We ran DFT-r2SCAN on La2Y2Pt2O (I4/mmm, no. 139) and found that its phonon-limited in-plane resistivity ρab at room temperature is 40.03 uOhm cm, its ρph(300 K) along c is 67.74 uOhm cm, its electron-phonon coupling parameter is 0.459 and its mean free path of electrons at room temperature is 4.546 nm.
When CrB4 (Immm, no. 71) (-1.6% uniaxial strain along [100]) is calculated with DFT-r2SCAN (remark: without LO-TO splitting), the ω_max(Γ) is 973 cm-1.
We ran SOGGA on SrNb2O6 (C2/m, no. 12) and found that its calculated band gap is 3.59 eV. Measurements on SrNb2O6 (P21/c) find a band gap of 4.18 eV (powder, UV-vis diffuse reflectance absorption edge).
We ran DFT-HSE06 on Sc2MoGa3 (R-3m, no. 166) and found that its calculated band gap is 0.00 eV.
When K3RbBr4 (Cmmm, no. 65) (on the lattice of K3RbCl4) is calculated with DD-RSH-CAM, the calculated minimum direct band gap is 7.971 eV.
When Hf4SnPbAs6 (I-42m, no. 121) is calculated with DFT-PBEsol (remark: without LO-TO splitting), the ω_max(Γ) is 239 cm-1.
We ran HSE12 on A15 Ta3Au (Pm-3n, no. 223) (+1% biaxial strain in the (001) plane) and found that its calculated band gap is 0.00 eV. When unstrained Ta3Au (A15, Pm-3n) is measured, the band gap is 0 eV (a metal, no gap).
When NiAg3In2 (P2/m, no. 10) is calculated with PBEsol+DMFT, the maximum dynamically screened moment of a d shell in the paramagnetic state is 0.092 μB, the max. instantaneous d moment is 0.945 μB and the quasiparticle mass enhancement is 1.230.
We ran r²SCAN+D3(BJ) on Bi3S3Se2 (I4/mmm) (remark: doubtful: this method may have relaxed the cell to another structure than the given one) and found that its wavenumber of the lowest-lying optical phonon at the Brillouin zone centre (negative if imaginary) is -178.8 cm-1.
When MnCo2Sn (Fm-3m, no. 225) (-1.5% biaxial strain in the (001) plane) is calculated with DFT-PBEsol, the mean density of states in a window of roughly ±0.2 eV centred on EF is 0.326 states/eV per atom, the avg. Fermi velocity vF is 5.337 10⁵ m/s, the spin polarization near the Fermi level is 83.08 %, the max. atomic spin moment ms is 3.129 μB, the E_strained − E_unstrained is 4.006 meV per atom and the ⟨σ∥⟩ (tension positive) is -3.416 GPa. In experiments on unstrained MnCo2Sn (L2_1, Fm-3m), the ordered moment is 3.6 μB (for Mn).
When Fe8SbAs2P (Imm2, no. 44) is calculated with SCAN+rVV10, the mean density of states in a window of roughly ±0.4 eV centred on EF is 0.584 states/eV per atom, the spin polarization near the Fermi level is -32.60 % and the max. atomic spin moment ms is 2.949 μB.
We ran r²SCAN+SOC on Zr3MoCN3 (Amm2, no. 38) and found that its volume per atom is 11.8 Å³ per atom.
When Li3NbS3Te (R3m, no. 160) is calculated with DFT (LDA), the calculated minimum direct band gap is 2.453 eV.
When Fr4ZnAs2 (R-3m) (on the lattice of Fr4ZnP2) is calculated with r²SCAN+D3(BJ), the calculated minimum direct band gap is 1.093 eV.
We ran PET-MAD-S 1.6 (machine-learned potential) on MgCdTeS (Pm, no. 6) and found that its heat of formation is -0.92 eV per atom.
We ran DFT (LDA) on Zn6SSe2Te3 (Pm, no. 6) and found that its average electron effective mass is 0.10 m₀.
We ran DFT-r2SCAN on Ag2ScGaSe2Te2 (C2, no. 5) and found that its wavenumber of the lowest-lying optical phonon at the Brillouin zone centre (negative if imaginary) is 23.40 cm-1.
We ran HISS on GdScO3 (Pnma) (-3% uniaxial strain along [001]) and found that its net magnetization is 1.40 μB/atom.
We ran AM05 on Y2Ti2GeSi (P4mm, no. 99) and found that its calculated band gap is 0.00 eV.
We ran r²SCAN+D3(BJ) on CaMgAgAlS4 (I-4, no. 82) and found that its volume per atom is 23.4 Å³ per atom.
We ran MACE-MPA-0+D3(BJ) (machine-learned potential) on CeOHI (R-3m, no. 166) (remark: without LO-TO splitting) and found that its ω_max(Γ) is 1219 cm-1.
When Sc2WB6 (P6/mmm, no. 191) is calculated with AM05, the mean density of states in a window of roughly ±0.2 eV centred on EF is 0.118 states/eV per atom.
We ran r²SCAN+D3(BJ) on Hf2ZrNbN4 (Pmmm, no. 47) and found that its volume per atom is 11.4 Å³ per atom.
When MgCo2Al3 (P4/mmm, no. 123) is calculated with SCAN (remark: doubtful: it includes the strain energy of another functional's geometry), the heat of formation is -0.41 eV per atom.
We ran DFT-r2SCAN on YVS4 (I41/amd, no. 141) and found that its average electron effective mass is 0.63 m₀.
We ran DFT-r2SCAN on MgPt2In (P4/mmm) (on the lattice of MgNi2In) and found that its mean density of states in a window of roughly ±0.2 eV centred on EF is 0.355 states/eV per atom, its avg. Fermi velocity vF is 8.422 10⁵ m/s, its Drude plasma energy ħω_p averaged over directions is 7.864 eV, its Drude ħω_p (ab-plane component) is 7.651 eV, its c-axis Drude plasma frequency is 8.273 eV and its product of resistivity and electron mean free path, averaged over directions is 8.267 10⁻¹⁶ Ω m².
We ran r²SCAN+rVV10 on ZrAuCu (P-6m2, no. 187) and found that its heat of formation is -0.40 eV per atom.
When InGa4P5 (R3m, no. 160) is calculated with r²SCAN+SOC, the direction-averaged hole mass mh (harmonic mean) is 0.305 m₀.
We ran DFT-PBEsol on ScZrZn2 (P4/mmm) and found that its wavenumber of the lowest-lying optical phonon at the Brillouin zone centre (negative if imaginary) is 139.9 cm-1, its phonon-limited in-plane resistivity ρab at room temperature is 49.35 uOhm cm, its ρph(300 K) along c is 65.69 uOhm cm, its electron-phonon coupling parameter is 0.440 and its mean free path of electrons at room temperature is 3.055 nm.
When Rh2IrSb (I4/mmm) is calculated with TASK, the mean density of states in a window of roughly ±0.2 eV centred on EF is 1.293 states/eV per atom and the avg. Fermi velocity vF is 2.588 10⁵ m/s.
We ran DFT-HSE06 on B2Al4P5As (P3m1, no. 156) (-0.75% biaxial strain in the (0001) plane) and found that its wavenumber of the lowest-lying optical phonon at the Brillouin zone centre (negative if imaginary) is 61.37 cm-1.
When HfNiP (P-6m2, no. 187) (-2.4% biaxial strain in the (0001) plane) is calculated with DFT-PBEsol (remark: without LO-TO splitting), the ω_max(Γ) is 499 cm-1.